Calculated properties

crystal; symmetry; case; theory; remark; result; experiment
tetragonal Ba₂Zn₂AsSbF₂; P4mm; gallium substitutional on zinc (Ga_Zn), 1 in every 8 substituted; DFT-PBEsol; -; calculated energy separation between the highest filled and lowest empty states 0.000 eV; -
monoclinic ordered Ga₀.₆₂₅Al₀.₃₇₅P₀.₂₅As₀.₇₅; Pm; neutral phosphorus-site vacancy (V_P) (next to 2 Al and 2 Ga), supercell size: 32 atoms; r²SCAN+D4; -; calculated energy separation between the highest filled and lowest empty states 0.000 eV; -
orthorhombic ordered In₀.₆₂₅Ga₀.₃₇₅As; Pmm2; phosphorus substitutional on arsenic (P_As) (site 1 of 6), 1 in every 16 substituted; GAM; -; calculated energy separation between the highest filled and lowest empty states 0.048 eV; -
InGaAsSb; Pmn21; neutral Sb-on-As antisite, 32-atom cell; DFT-HSE06; -; calculated energy separation between the highest filled and lowest empty states 0.087 eV; -
monoclinic Li₂CuO₂; C2/m; -; PBE0; -; "calculated energy separation between the highest filled and lowest empty states 3.682 eV; maximum local spin moment 0.670 Bohr magnetons"; Li2CuO2 (orthorhombic Immm): ordered moment = 0.963 μB (single crystal, for Cu, 2 K, single-crystal neutron diffraction)
monoclinic BaO₆Br₂; C2/c; neutral bromine-site vacancy (V_Br), supercell size: 36 atoms; DFT-PBEsol; -; calculated energy separation between the highest filled and lowest empty states 1.068 eV; -
CuIn5Se8; C2; neutral Li interstitial, 28-atom cell; PBEsol+D3; -; calculated energy separation between the highest filled and lowest empty states 0.000 eV; -
orthorhombic In₇NP₆; Imm2; neutral indium-site vacancy (V_In) (site 4 of 4), supercell size: 28 atoms; DFT-HSE06; doubtful: the moment doesn't fit the electron count, so bands are partly filled on this k-mesh; "calculated energy separation between the highest filled and lowest empty states 0.000 eV; total magnetization of the cell 1.25 Bohr magnetons; maximum local spin moment 0.589 Bohr magnetons"; -
triclinic In₃Al₃P₄Sb₂; P1; neutral phosphorus-site vacancy (V_P) (site 2 of 4), supercell size: 24 atoms; DFT-HSE06; -; calculated energy separation between the highest filled and lowest empty states 0.000 eV; -
Al6N2P3As; Cm; Pb substituting for Al (site 6 of 6), 1 in 18; TASK; -; calculated energy separation between the highest filled and lowest empty states 0.000 eV; -
GeC; P2/m; neutral C vacancy (site 2 of 2), 32-atom cell; HSE06+D3(BJ); doubtful: the moment doesn't fit the electron count, so bands are partly filled on this k-mesh; "calculated energy separation between the highest filled and lowest empty states 0.000 eV; total magnetization of the cell 1 Bohr magnetons; maximum local spin moment 0.324 Bohr magnetons"; -
tetragonal ordered Cs₀.₅K₀.₅ClF; I4mm; neutral chlorine-site vacancy (V_Cl) (5-fold site), supercell size: 30 atoms; DFT-HSE06; -; "calculated energy separation between the highest filled and lowest empty states 3.047 eV; total magnetization of the cell 1 Bohr magnetons; maximum local spin moment 0.528 Bohr magnetons"; -
orthorhombic CuSiO₃; Pmma; iron substitutional on copper (Fe_Cu), 1 in every 8 substituted; LDA+U; not the ground state; calculated energy separation between the highest filled and lowest empty states 0.280 eV; -
hexagonal WSe₂; P6̄m2; neutral tungsten-site vacancy (V_W) (site 3 of 3), supercell size: 36 atoms; GFN1-xTB (tight binding); doubtful: it relaxed to a cell whose proportions differ from the given one's by over 8%; calculated energy separation between the highest filled and lowest empty states 0.000 eV; -
rhombohedral CdGaSbTe; R3m; aluminum substitutional on gallium (Al_Ga), 1 in every 7 substituted; WC; -; calculated energy separation between the highest filled and lowest empty states 0.000 eV; -
hexagonal Ga2S3; P61; Mn substituting for Ga (site 1 of 2), 1 in 12; DD-r²SCANH; -; "calculated energy separation between the highest filled and lowest empty states 1.953 eV; total magnetization of the cell 4 Bohr magnetons; maximum local spin moment 4.431 Bohr magnetons"; -
triclinic ordered Ta₀.₂₅Nb₀.₇₅P; P1; hafnium substitutional on tantalum (Hf_Ta), 1 in every 4 substituted; DFT-PBEsol; -; calculated energy separation between the highest filled and lowest empty states 0.000 eV; -
SnGe; P-6m2; neutral Sn vacancy (site 2 of 3), 36-atom cell; DFT-HSE06; -; "calculated energy separation between the highest filled and lowest empty states 0.000 eV; total magnetization of the cell 0.000 Bohr magnetons; maximum local spin moment 0.000 Bohr magnetons"; -
rhombohedral Ba₃SmInS₆; R3̄c; mercury substitutional on indium (Hg_In), 1 in every 4 substituted; DFT-r2SCAN; doubtful: the cell isn't fully relaxed; calculated energy separation between the highest filled and lowest empty states 0.000 eV; -
InGa5P2As4; Pmm2; neutral As vacancy (site 4 of 4), 24-atom cell; DFT-r2SCAN; -; calculated energy separation between the highest filled and lowest empty states 0.000 eV; -
K2PdF3Cl; Amm2; neutral Cl vacancy, 28-atom cell; DFT-HSE06; -; "calculated energy separation between the highest filled and lowest empty states 2.570 eV; total magnetization of the cell 1 Bohr magnetons; maximum local spin moment 0.699 Bohr magnetons"; -
ZrGeO4; C2/c; Ru substituting for Zr, 1 in 4; DFT-HSE06; -; "calculated energy separation between the highest filled and lowest empty states 2.038 eV; total magnetization of the cell 2 Bohr magnetons; maximum local spin moment 1.642 Bohr magnetons"; -
rhombohedral ordered PbS₀.₁₂₅Se₀.₃₇₅Te₀.₅; R3̄m; neutral hydrogen in an interstitial position (Hᵢ), supercell size: 32 atoms; DFT (LDA); -; calculated energy separation between the highest filled and lowest empty states 0.000 eV; -
cubic NaLuPd₆O₈; Pm3̄; neutral oxygen self-interstitial (Oᵢ), supercell size: 32 atoms; DFT-PBEsol; -; calculated energy separation between the highest filled and lowest empty states 0.000 eV; -